{"formula": "LaMnGe", "sg": "Pmmn", "case": "spins parallel", "xc": "DFT (PBEsol)", "a-axis lattice constant [Å]": 4.053, "unit-cell edge length b [Å]": 4.065, "unit-cell parameter c [Å]": 7.455, "crystal density [g/cm3]": 7.205, "average nearest-neighbour interatomic distance [Å]": 2.658}
{"formula": "As1 Hf2 K1 O6", "sg": "Amm2", "xc": "r2SCAN meta-GGA", "average volume per atom [Å3/atom]": 13.7}
{"formula": "N2 Pb1 Si4 Zn1", "sg": "P-6m2", "xc": "r2SCAN-L", "electronic density of states near the Fermi level (within about 0.2 eV) [states/eV per atom]": 0.392}
{"formula": "Bi2 O7 Zn2", "sg": "C2/m", "case": "on the lattice of Zn2V2O7", "xc": "HSE06 hybrid DFT", "calculated minimum vertical band gap [eV]": 1.523}
{"formula": "bixbyite In2O3", "case": "+0.75% biaxial strain in the (111) plane", "observed": "unstrained In2O3 (Ia-3): volume = 12.94 Å³/atom (diffraction)", "xc": "SevenNet-l3i5 (machine-learned potential)", "average volume per atom [Å3/atom]": 13.8}
{"formula": "O", "sg": "P4_2/mnm", "case": "at 2 GPa", "observed": "O2 (solid) at ambient pressure: refractive index = 1.25 (4 K)", "xc": "SOGGA", "onset energy of strong light absorption (abs. coeff. 10/μm) [eV]": 6.206, "reflectance (589 nm) [%]": 3.620, "n(589 nm)": 1.470, "extinction coefficient κ (λ = 589 nm)": 0.000, "n(193 nm)": 2.161, "extinction coefficient κ (λ = 193 nm)": 0.425}
{"formula": "Rb2NbO3F", "sg": "I4mm", "xc": "SevenNet-0 (machine-learned potential)", "remark": "without LO-TO splitting", "highest Γ-point phonon frequency [cm^-1]": 782}
{"formula": "LaZn2GaAl", "sg": "Imm2", "xc": "PET-OMat-S (machine-learned potential)", "average volume per atom [Å3/atom]": 20.0}
{"formula": "P2 Sc1 Zr1", "sg": "R-3m", "xc": "HSE06 hybrid DFT", "calculated band gap [eV]": 0.00}
{"formula": "K2 Mn1 O8 Pb1 V2", "sg": "P-3m1", "xc": "N12", "net spin moment [Bohr magnetons per atom]": 0.36}
{"formula": "Ba1 Pb2 Zn1", "sg": "I4/mmm", "case": "+1.5% uniaxial strain along [110]", "xc": "r2SCAN meta-GGA", "average volume per atom [Å3/atom]": 30.2}
{"formula": "C7H7NO2S4", "sg": "P2_1/c", "xc": "DD-RSH-CAM", "calculated band gap [eV]": 3.39}
{"formula": "Pt4 W1", "sg": "I4/m", "case": "-1.2% biaxial strain in the (110) plane", "xc": "EAM (force field)", "average volume per atom [Å3/atom]": 15.6}
{"formula": "Bi1 Nb1 Ti1", "sg": "P4/nmm", "xc": "DFT (PBEsol)", "electronic density of states near the Fermi level (within about 0.2 eV) [states/eV per atom]": 0.569, "Voigt–Reuss–Hill shear modulus [GPa]": 71.57, "Hill-averaged Young's modulus [GPa]": 181.7, "elastic stiffness coefficient c11 [GPa]": 211.3, "elastic stiffness coefficient c12 [GPa]": 94.31, "elastic stiffness coefficient c13 [GPa]": 84.44}
{"formula": "Ru1 Si2 Ta2", "sg": "P4/mbm", "xc": "HSE06 hybrid DFT", "calculated band gap [eV]": 0.00}
{"formula": "Mo4ZrN4", "sg": "I4/m", "xc": "HSE06 hybrid DFT", "electronic density of states near the Fermi level (within about 0.2 eV) [states/eV per atom]": 0.330}